Calculated properties

compound  space group  case  experiment  functional  remark  cell volume per atom [Å^3/atom]
Mg2CuGaSe4  I-4  at 6 GPa  -  r²SCAN+D3(BJ)  -  21.8
L10 NiFe  P4/mmm  +1.5% uniaxial strain along [100]  unstrained NiFe (P4/mmm): volume = 11.49 Å³/atom (diffraction)  EAM (force field)  not the ground state  10.4
YbNiAs  P-62m  at 6 GPa  -  DFT-r2SCAN  -  16.0
Pd5ZnAl2  Cmmm  -  -  PET-OMat-S (machine-learned potential)  -  14.7
NbMoAl$_{6}$  P4/mmm, #123  uniaxially strained by -4.5% along [001]  -  DFT-PBEsol  -  14.9
RuAg$_{2}$O$_{2}$F$_{4}$  C2/m, #12  -  -  SevenNet-0 (machine-learned potential)  -  17.4
BaCrS2  P4/nmm  -  -  TM  -  23.5
tetragonal Nb$_{5}$Ge$_{3}$  -  under 5 GPa pressure  -  HSEsol  -  15.9
C$_{32}$H$_{34}$N$_{2}$O$_{2}$S$_{2}$  P-1, #2  under 4.5 GPa pressure  C32H34N2O2S2 (P-1) at ambient pressure: volume = 9.44 Å³/atom (173 K, diffraction)  r²SCAN+D3(BJ)  -  7.4
tetragonal mercuric oxide  -  -  HgO (Imm2): volume = 16.13 Å³/atom (diffraction)  DFT-r2SCAN  -  14.5
FeCo2Ge4  C2/m  -  -  MACE-MPA-0 (machine-learned potential)  -  14.8
VW  R-3m, #166  -  -  DFT-r2SCAN  -  15.0
MgIrCuZn  Pmmm, #47  -  -  optPBE-vdW  -  14.4
W$_{2}$TiSi$_{2}$C$_{5}$  P3m1, #156  -  -  DFT-r2SCAN  -  11.9
epsilon-Cu$_{3}$Sn  Pmmn, #59  -  volume = 14.05 Å³/atom (diffraction)  PET-OMat-S (machine-learned potential)  -  14.5
Sr$_{2}$Ca$_{2}$Sb$_{2}$Se  I4/mmm, #139  -  -  DFT-r2SCAN  -  35.0
SO$_{4}$  C2/c, #15  -  SO4 (F-43m): volume = 17.67 Å³/atom (diffraction)  PET-OMat-S+D3(BJ) (machine-learned potential)  -  16.8
CeNiAlGa3  Cmcm  -  -  DFT-r2SCAN  -  17.2
Hf3WSi2C6  P3m1  -  -  MACE-MPA-0 (machine-learned potential)  -  13.6
HfWS$_{3}$Se  R3m, #160  -  -  r²SCAN+D3(BJ)  -  20.5
Mo2Ni2Ge3Si  Pm  -  -  DFT (LDA)  -  14.3
Rb$_{3}$K$_{2}$LiSb$_{2}$  R-3m, #166  -  -  DFT-r2SCAN  -  39.8
Mn$_{3}$Pd$_{4}$In  I4/mmm, #139  under 8 GPa pressure  -  DFT-r2SCAN  not the ground state; doubtful: it relaxed to a cell whose proportions differ from the given one's by over 8%  14.9
C14H4S12  P21  -2.4% uniaxial strain along [100]  unstrained C14H4S12 (P21): volume = 16.21 Å³/atom (210 K, diffraction)  r²SCAN+D4  -  15.8
C$_{10}$H$_{8}$Br$_{2}$F$_{2}$N$_{2}$Pd  P-1, #2  under 0.5 GPa pressure  -  rVV10  -  11.7
Rb3KCu2Sb2  Pm  -1.2% uniaxial strain along [100]  -  DFT-r2SCAN  -  35.3
IrRuZnGa  F-43m, #216  (110)-plane biaxial strain: +2%  -  CHGNet 0.3.0 (machine-learned potential)  -  14.1
Ga$_{6}$AlNSb$_{6}$  Imm2, #44  -  -  DFT-HSE06  -  25.6
FeCo$_{3}$  Pmmn, #59  under 2.5 GPa pressure  -  MEAM (force field)  -  11.2
Na$_{3}$Ag$_{3}$Sb$_{2}$  R-3m, #166  -  -  MACE-MPA-0 (machine-learned potential)  -  26.8
Ca4H6BrCl  C2/m  -1.5% uniaxial strain along [010]  -  SevenNet-0 (machine-learned potential)  -  14.6
CuIn$_{3}$  Pm-3m, #221  -  -  DFT-r2SCAN  -  21.7